Task: estimate the r2SCAN+D3(BJ) result for Ti₂Hf₂CN (Pm, No. 6).
Answer: density of states N(E) averaged over approximately E_F ± 0.2 eV 0.487 states/eV per atom

Q: What does MN12-SX give for Nb₂CuSb₃ (P-4m2, No. 115)?
A: The computed electronic band gap is 0.00 eV.

Task: estimate the DFT-r2SCAN result for GaIn₂BSbP₃ (Pmm2, No. 25).
Answer: formation energy from the elements -0.15 eV per atom

Q: What does DFT-HSE06 give for YCe₃O (Pm-3m, No. 221) (under 0.5 GPa)?
A: The computed electronic band gap is 0.00 eV.

Q: What does Stillinger-Weber (force field) give for Zn₇Se₄S₂Te (Cm, No. 8) ([001]–[010] shear strain: +5.4%)?
A: The total energy per atom referenced to zero strain is 8.085 meV per atom and the shear stress τ is 2.116 GPa.

Q: What does DFT-HSE06 give for ordered Ga₀.₅Al₁.₅NSb (Cmm2, No. 35)?
A: The formation energy from the elements is -0.33 eV per atom.

Q: What does LDA+U give for NiRuBaO₆ (P312, No. 149) (remark: doubtful: the gap is so narrow that the bands may be crossed or inverted)?
A: The computed direct band gap is 0.173 eV.

Measurements on unstrained Ga2O3 (β, C2/m) find a smallest direct gap of 4.9 eV (ARPES).
Task: estimate the AM05 result for Ga₂O₃ (Pbcn, No. 60) (+1% biaxial (010) strain at constant perpendicular cell length).
Answer: computed direct band gap 2.619 eV

Task: estimate the DFT-r2SCAN result for ScGe2TaO6 (Amm2).
Answer: frequency of the lowest Γ-point optical mode (negative values denote imaginary frequencies) 88.58 cm-1

Task: estimate the PBEsol+SOC result for ZnBeTe₂ (P3m1, No. 156) (remark: doubtful: it includes the strain energy of another functional's geometry).
Answer: formation energy from the elements -0.32 eV per atom

Q: What does DFT-PBEsol give for BaAsO₃ (Fm-3m, No. 225)?
A: The formation energy from the elements is -1.97 eV per atom.

Task: estimate the r2SCAN+D3(BJ) result for W₃NbS₈ (R-3m, No. 166).
Answer: density ρ 6.775 g/cm^3, average nearest-neighbor distance 2.422 Å, a 6.469 Å, c-axis length 18.28 Å, Nb–neighbour distance averaged over the 6 closest atoms 2.456 Å and W–neighbour distance averaged over the 6 closest atoms 2.419 Å

Q: What does DFT-r2SCAN give for CoMo₂ (I4/mcm, No. 140) (remark: without LO-TO splitting)?
A: The maximum zone-center phonon frequency (no LO-TO splitting) is 327 cm-1.

Q: What does PET-OMat-S (machine-learned potential) give for SnAgLu₂ (Fm-3m, No. 225)?
A: The elastic stiffness c11 is 65.51 GPa, the elastic stiffness c12 is 68.47 GPa and the elastic stiffness c44 is 39.67 GPa.

Q: What does DFT-PBEsol give for BAlN₂ (R3m, No. 160)?
A: The density ρ is 3.348 g/cm^3, the average nearest-neighbor distance is 1.654 Å, the a is 2.843 Å, the c-axis length is 27.98 Å and the avg. NN distance at the B site (4 neighbors) is 1.673 Å.

When NiTiSi (Pnma) is measured, the volume is 13.19 Å³/atom (diffraction).
Task: estimate the DFT-PBEsol result for E-phase NiTiSi.
Answer: volume 12.8 Å3/atom

Q: What does rev-vdW-DF2 give for Ge2SeTe (R3m) (+1% biaxial strain in the (0001) plane)?
A: The total energy per atom referenced to zero strain is 1.314 meV per atom and the mean biaxial stress (tension positive) is 0.820 GPa.

Q: What does BEEF-vdW give for AlGa₂AsSb₂ (P3m1, No. 156) (uniaxial strain ε = +1.5% along [0001])?
A: The density of states N(E) averaged over approximately E_F ± 0.2 eV is 0.042 states/eV per atom, the total energy per atom referenced to zero strain is 1.744 meV per atom and the stress along the uniaxial loading direction (positive for tension) is 1.363 GPa.

Task: estimate the DFT-HSE06 result for ordered Ga₀.₅Al₀.₅N (P-4m2, No. 115) (biaxially strained by +1.6% in the (001) plane).
Answer: volume 11.0 Å3/atom

Q: What does r2SCAN+SOC give for ScTi2InC (P4/mmm)?
A: The volume is 16.2 Å3/atom.

In the lab, ZnO2 (Pa-3) shows a band gap of 4.6 eV (nanostructure, optical absorption).
Q: What does DFT-HSE06 give for ZnO2 (Pa-3) (+1% biaxial strain in the (110) plane, other dimensions held)?
A: The computed electronic band gap is 4.38 eV.

Task: estimate the MACE-MPA-0+D3(BJ) (machine-learned potential) result for ordered NaAlS₁.₅Se₀.₅ (C2, No. 5) (remark: without LO-TO splitting).
Answer: maximum zone-center phonon frequency (no LO-TO splitting) 448 cm-1

Q: What does DFT-r2SCAN give for Mo₂Ti₂CN₃ (Imm2, No. 44)?
A: The density ρ is 7.147 g/cm^3, the average nearest-neighbor distance is 2.088 Å, the a is 4.261 Å, the b is 4.298 Å, the c-axis length is 8.669 Å and the avg. NN distance at the Mo site (6 neighbors) is 2.171 Å.

Task: estimate the HSE06+D3(BJ) result for NbS₂ (R-3m, No. 166) (biaxially strained by -1% in the (0001) plane).
Answer: volume 18.1 Å3/atom